DFT results

ordered Mg0.25Cd0.75S (I-42m, #121)
functional: HSE06
theoretical Eg^dir: 2.70 eV

double perovskite Cs2AgAsCl6 (Fm-3m, #225)
functional: HSE06
theoretical Eg^dir: 3.24 eV

Suzuki-type Li6MgBr8 (Fm-3m, #225)
functional: HSE06
theoretical Eg^dir: 5.96 eV

Zn5Se4S (Imm2)
functional: HSE06
theoretical Eg^dir: 2.57 eV
theoretical E_gap with SO coupling: 2.47 eV
lab value: ZnS0.2Se0.8 (P63mc): band gap = 2.84 eV (nanostructure, UV-vis absorption edge)

Bi2Sn2Se5 (P-3m1, #164)
functional: HSE06
theoretical Eg^dir: 0.59 eV

AgScS2 (R3m, #160)
functional: HSE06
theoretical Eg^dir: 3.03 eV

Tl2GeSe3 (P-1, #2)
functional: HSE06
theoretical Eg^dir: 1.98 eV
theoretical E_gap with SO coupling: 1.71 eV
lab value: band gap = 1.7 eV (triclinic)

YVO3 (Pnma, #62)
functional: HSEsol
theoretical Eg^dir: 2.46 eV
ρ: 5.72 g/cm³
E_compound − E_competing phases: -51 meV per atom
lab value: optical gap = 1.6 eV (at a low temperature, by spectroscopic ellipsometry, on a single crystal)

cinnabar CdTe
functional: HSE06+D3
theoretical Eg^dir: 1.24 eV
ρ: 6.72 g/cm³
E_compound − E_competing phases: 57 meV per atom
lab value: CdTe (F-43m): band gap = 1.5 eV (bulk); CdTe (cubic, F-43m): density = 5.86 g/cm³

CaSi6N8 (Imm2, #44)
functional: r²SCAN
theoretical Eg^dir: 4.07 eV

1T-SiS2 (P-3m1)
functional: HSE06
theoretical Eg^dir: 2.87 eV

Li2Se2 (P-1, #2)
functional: HSE06
theoretical Eg^dir: 1.71 eV
theoretical E_gap with SO coupling: 1.50 eV